{"compound": "rhombohedral Zr₃PO", "space_group": "R3̄", "system": "R3̄ atomic arrangement with 62% mixed pairs", "method": "PBEsol", "density of states within about 0.4 eV of the Fermi energy [states/eV per atom]": 0.540, "energy measured from that of the R3̄ ordering with an unlike-pair fraction of 25% [meV per atom]": 50.03}
{"compound": "rhombohedral W₃MnSe₈", "space_group": "R3̄m", "method": "rev-vdW-DF2", "density of states within about 0.4 eV of the Fermi energy [states/eV per atom]": 0.539, "spin polarisation near the Fermi level [%]": 25.05, "max. atomic spin moment ms [Bohr magnetons]": 2.366}
{"compound": "monoclinic MnRuSi", "space_group": "Cm", "method": "r2SCAN", "remark": "doubtful", "density of states within about 0.4 eV of the Fermi energy [states/eV per atom]": 0.444, "max. atomic spin moment ms [Bohr magnetons]": 3.006}
{"compound": "orthorhombic SrLaVO₄", "space_group": "Cmmm", "method": "r2SCAN", "density of states within about 0.4 eV of the Fermi energy [states/eV per atom]": 0.192, "spin polarisation near the Fermi level [%]": 98.48, "max. atomic spin moment ms [Bohr magnetons]": 1.542}
{"compound": "orthorhombic Co₂Ni₃Si₁₀", "space_group": "Immm", "system": "+1.2% isotropic strain within the (001) plane", "method": "PBEsol", "density of states within about 0.4 eV of the Fermi energy [states/eV per atom]": 0.189, "E_strained − E_unstrained [meV per atom]": 3.749, "average of the two in-plane principal stresses (tension taken as positive) [GPa]": 3.796}
{"compound": "trigonal Hf₃FeCo₂", "space_group": "P3̄m1", "system": "sheared by +6.75% between the [112̄0] and [11̄00] axes", "method": "r2SCAN", "density of states within about 0.4 eV of the Fermi energy [states/eV per atom]": 0.435, "spin polarisation near the Fermi level [%]": 56.34, "max. atomic spin moment ms [Bohr magnetons]": 1.295}
{"compound": "orthorhombic Co₄VGe", "space_group": "Pmc2₁", "method": "PBEsol", "density of states within about 0.4 eV of the Fermi energy [states/eV per atom]": 0.985, "spin polarisation near the Fermi level [%]": -14.85}
{"compound": "Hf2TaVCr8", "space_group": "P-4m2", "method": "MS-B86bl", "density of states within about 0.4 eV of the Fermi energy [states/eV per atom]": 0.723}
{"compound": "orthorhombic TaNbNi₂Si₂", "space_group": "Pmn2₁", "system": "pressure: 16 GPa", "method": "PBEsol", "density of states within about 0.4 eV of the Fermi energy [states/eV per atom]": 0.551}
{"compound": "orthorhombic MoCu", "space_group": "Pnma", "method": "HISS", "density of states within about 0.4 eV of the Fermi energy [states/eV per atom]": 0.448}
{"compound": "tetragonal Np₂Se₅", "space_group": "P4₂/nmc", "method": "r2SCAN", "density of states within about 0.4 eV of the Fermi energy [states/eV per atom]": 0.628, "spin polarisation near the Fermi level [%]": 79.10}
{"compound": "Co2PtPd", "space_group": "P4/mmm", "system": "spins ferromagnetic", "method": "LDA", "density of states within about 0.4 eV of the Fermi energy [states/eV per atom]": 1.236, "spin polarisation near the Fermi level [%]": -56.43, "max. atomic spin moment ms [Bohr magnetons]": 1.848}
{"compound": "tetragonal uranium diantimonide", "space_group": "P4/nmm", "system": "+1.5% uniaxial deformation along [110], cell otherwise fixed", "method": "r2SCAN", "density of states within about 0.4 eV of the Fermi energy [states/eV per atom]": 0.822, "max. atomic spin moment ms [Bohr magnetons]": 2.110, "experiment": "unstrained USb2 (P4/nmm): ordered moment 1.9 μB (single crystal, for U, elastic neutron scattering)"}
{"compound": "trigonal GeSi₃C₃Sn", "space_group": "P3m1", "method": "WC", "density of states within about 0.4 eV of the Fermi energy [states/eV per atom]": 0.127}
{"compound": "orthorhombic Cu₆BiSbSe₈", "space_group": "Amm2", "system": "+2.4% isotropic strain within the (001) plane", "method": "r2SCAN", "remark": "doubtful: the average over energy may be far from the value at the Fermi level itself, and can even change the other way", "density of states within about 0.4 eV of the Fermi energy [states/eV per atom]": 0.558}
{"compound": "tetragonal V₄NO", "space_group": "I4₁md", "method": "vdW-DF2", "density of states within about 0.4 eV of the Fermi energy [states/eV per atom]": 0.959}
{"compound": "monoclinic Co₂CuPtTi₂Si₆", "space_group": "Pm", "system": "with the lattice vectors of Co₂CuPtNi₂Si₆", "method": "PBEsol", "density of states within about 0.4 eV of the Fermi energy [states/eV per atom]": 0.443}
{"compound": "trigonal TiV₃Si₂C₆", "space_group": "P3m1", "system": "with the lattice vectors of TiMo₃Si₂C₆", "method": "HSE06", "remark": "doubtful: the average over energy may be far from the value at the Fermi level itself, and can even change the other way", "density of states within about 0.4 eV of the Fermi energy [states/eV per atom]": 0.237}
{"compound": "orthorhombic Gd₂YMn₄Sn₄", "space_group": "Immm", "method": "r2SCAN", "remark": "not the ground state", "density of states within about 0.4 eV of the Fermi energy [states/eV per atom]": 0.663, "spin polarisation near the Fermi level [%]": -51.83, "max. atomic spin moment ms [Bohr magnetons]": 6.864}
{"compound": "monoclinic PdNi₅", "space_group": "C2/m", "system": "spins antiparallel between neighbouring (010) planes", "method": "PBEsol", "density of states within about 0.4 eV of the Fermi energy [states/eV per atom]": 2.237, "max. atomic spin moment ms [Bohr magnetons]": 0.328, "total energy minus that of the run with ferromagnetic starting moments [meV per Ni atom]": 52.65}
{"compound": "monoclinic Ge₅Si₅C₂", "space_group": "Cm", "system": "uniaxially strained by +2.4% along [010]", "method": "PBEsol", "density of states within about 0.4 eV of the Fermi energy [states/eV per atom]": 0.169, "E_strained − E_unstrained [meV per atom]": 3.159, "uniaxial normal stress (compression negative) [GPa]": 2.469}
{"compound": "trigonal ZrNbMo₂N₄", "space_group": "P3̄m1", "method": "PBEsol", "remark": "doubtful: the average over energy may be far from the value at the Fermi level itself, and can even change the other way", "density of states within about 0.4 eV of the Fermi energy [states/eV per atom]": 0.484}
{"compound": "orthorhombic Ti₂CrCN₂", "space_group": "Fmm2", "system": "pressure: 8 GPa", "method": "OFR2", "density of states within about 0.4 eV of the Fermi energy [states/eV per atom]": 0.279, "max. atomic spin moment ms [Bohr magnetons]": 2.258}
{"compound": "monoclinic Zr₂Pt₂Se₅Te₃", "space_group": "Pm", "method": "rev-vdW-DF2", "density of states within about 0.4 eV of the Fermi energy [states/eV per atom]": 0.282}